| crystal | symmetry | case | experimental value | functional | result |
|---|---|---|---|---|---|
| ordered Sn0.5Ge0.5Pb3 | Pmm2 | at p = 1 GPa | - | r2SCAN | unit cell dimension a 4.698 Å; cell parameter along the b axis 4.715 Å; unit cell dimension c 13.54 Å; ρ 7.944 g/cc; nearest-neighbor distance averaged over all atoms 2.866 Å; min. Pb–1NN distance 2.780 Å |
| thallium copper selenide (TlCu3Se2) | C2/m | (001)-plane biaxial strain: +1.5% | - | HSE06 | unit cell dimension a 15.47 Å; cell parameter along the b axis 4.068 Å; unit cell dimension c 8.446 Å; ρ 7.457 g/cc; nearest-neighbor distance averaged over all atoms 2.574 Å; min. Se–1NN distance 2.393 Å |
| C4H4O2 | P-1 | at p = 4 GPa | C4H4O2 (P-1): a = 5.016, b = 6.926, c = 7.084 Å (single crystal, 118 K, single-crystal X-ray diffraction, on the paper's own axes) | HSE06+D3 | unit cell dimension a 4.714 Å; cell parameter along the b axis 6.306 Å; unit cell dimension c 6.552 Å; ρ 1.674 g/cc; nearest-neighbor distance averaged over all atoms 1.127 Å; min. O–1NN distance 1.020 Å |
| Pt-Co-Ni-Al compound Pt2CoNiAl6 | Pm | (001)-plane biaxial strain: +1.5% | - | r2SCAN | unit cell dimension a 5.130 Å; cell parameter along the b axis 4.157 Å; unit cell dimension c 7.024 Å; ρ 7.422 g/cc; nearest-neighbor distance averaged over all atoms 2.453 Å; min. Pt–1NN distance 2.483 Å |
| magnesium cadmium zinc selenide (MgCdZnSe3) | P63mc | at p = 1.5 GPa | - | HSE06 | unit cell dimension a 4.151 Å; unit cell dimension c 20.44 Å; ρ 4.780 g/cc; nearest-neighbor distance averaged over all atoms 2.514 Å; min. Mg–1NN distance 2.539 Å; maximum distance from Mg to its first-shell neighbors 2.559 Å |
| beryllium mercury zinc selenide (Be2HgZn2Se5) | R3m | uniaxial [11-20] strain of -0.75% | - | r2SCAN | unit cell dimension a 3.921 Å; unit cell dimension c 49.05 Å; ρ 5.708 g/cc; nearest-neighbor distance averaged over all atoms 2.350 Å; min. Hg–1NN distance 2.598 Å; maximum distance from Hg to its first-shell neighbors 2.620 Å |
| Ca-Y-Zn-Ga compound CaYZn2Ga2 | P-3m1 | - | - | r2SCAN | unit cell dimension a 4.398 Å; unit cell dimension c 7.459 Å; ρ 5.306 g/cc; nearest-neighbor distance averaged over all atoms 2.742 Å; min. Y–1NN distance 3.047 Å; maximum distance from Y to its first-shell neighbors 3.055 Å |
| scheelite YNbO4 | - | (001)-plane biaxial strain: +1% | unstrained YNbO4 (fergusonite, tetragonal, I41/a): density = 5.7 g/cm³ (natural mineral); unstrained YNbO4 (scheelite type, I41/a): a = 5.186, c = 11.075 Å | r2SCAN | unit cell dimension a 5.251 Å; unit cell dimension c 10.91 Å; ρ 5.427 g/cc; nearest-neighbor distance averaged over all atoms 1.959 Å; min. O–1NN distance 1.878 Å; maximum distance from O to its first-shell neighbors 1.878 Å |